Gd2WO6 (Ccce) by r²SCAN → density ρ 8.20 g/cm3, E_coh 6.89 eV per atom
RbGdTiO4 (P4/nmm) by PBE → theoretical energy gap 2.13 eV
ScBC (Cmcm) by rev-vdW-DF2 → enthalpy of formation -0.60 eV per atom
CsMoF6 (C2/m) by PBE → enthalpy of formation -2.70 eV per atom [experiment: CsMoF6 (R-3): formation enthalpy = -2117 kJ/mol (298 K, alkaline hypochlorite hydrolysis calorimetry)]
Tl2SnTe2 (R-3m) by r2SCAN+rVV10 → modulus of rigidity 19 GPa, modulus of elasticity 46 GPa
MnInSn (P4/nmm) by PBE → enthalpy of formation 0.10 eV per atom
N2O6I2 (C2) by r2SCAN+D4 → enthalpy of formation -0.14 eV per atom
Sr2FeTcO6 (C2/m) by r²SCAN → enthalpy of formation -2.39 eV per atom
FeCoP3Se (P-1) by r²SCAN → volume per atom 13.8 A^3/atom
SrYCuCoO5 (P4mm) by r²SCAN → magnetization M 0.00 μB per atom
Na2Lu2FeO5 (C2/m) by r2SCAN+U → enthalpy of formation -2.77 eV per atom
elpasolite Cs2NaYBr6 by HSE06 → theoretical smallest valence-to-conduction band separation at the same k-point 5.45 eV
CoF3 (I4/mmm) by r2SCAN+U → highest magnetic moment on any atom 3.13 μ_B, μ0M 0.00 T, FM stabilisation energy against the most favourable competing order -164 meV per magnetic atom [experiment: CoF3 (rhombohedral VF3 type, R-3c): ordered moment = 4.4 μB (for Co, neutron diffraction)]
KCdAu3(CN)6 (C2) by PBEsol, on the structure from r2SCAN, of the electrons alone → PBEsol refractive index 1.840, optical birefringence from the PBEsol functional 0.208
Th2MnAl4 (Cmcm) by PBE → highest magnetic moment on any atom 2.97 μ_B, μ0M 0.00 T, abs(P(EF)) 0.0 %, FM stabilisation energy against the most favourable competing order -30 meV per magnetic atom
VSbO5 (Cc) by r2SCAN+U → enthalpy of formation -1.91 eV per atom
Tl2CrO4 (P-3m1) by PBE → density ρ 6.36 g/cm3, E_coh 4.42 eV per atom [experiment: Tl2CrO4 (Pnma): density = 6.94 g/cm³]
K3Mn2CoP3 (Pmmn) by r²SCAN → density ρ 3.19 g/cm3, energy above the convex hull of competing phases 79 meV atom⁻¹, E_coh 3.21 eV per atom, total density of states (TDOS) at EF 0.15 per eV per atom
alpha-BaZn2As2 by r2SCAN+D3 → theoretical energy gap 0.50 eV [experiment: BaZn2As2 (tetragonal ThCr2Si2-type (beta), I4/mmm): band gap = 0.23 eV (ceramic, four-probe dc conductivity)]
KMn2Zn2As3 (P4mm) by r²SCAN → highest magnetic moment on any atom 3.95 μ_B, μ0M 0.00 T, FM stabilisation energy against the most favourable competing order -411 meV per magnetic atom
Na5InS4 (P2_12_12) by r2SCAN+rVV10 → magnetization M 0.00 μB per atom
KNbOF3 (P4mm) by PBEsol → density ρ 3.09 g/cm3
Te (P6/mmm) by PBE → density ρ 6.81 g/cm3, energy above the convex hull of competing phases 221 meV atom⁻¹, E_coh 2.20 eV per atom, total density of states (TDOS) at EF 0.81 per eV per atom [experiment: Te (P3121): cohesive energy = 2 eV per atom (0 K); Te (trigonal, P3121): density = 6.2 g/cm³]
wilhelmkleinite (ZnFe2(AsO4)2(OH)2) by r2SCAN+U → highest magnetic moment on any atom 3.96 μ_B, μ0M 0.00 T, FM stabilisation energy against the most favourable competing order -44 meV per magnetic atom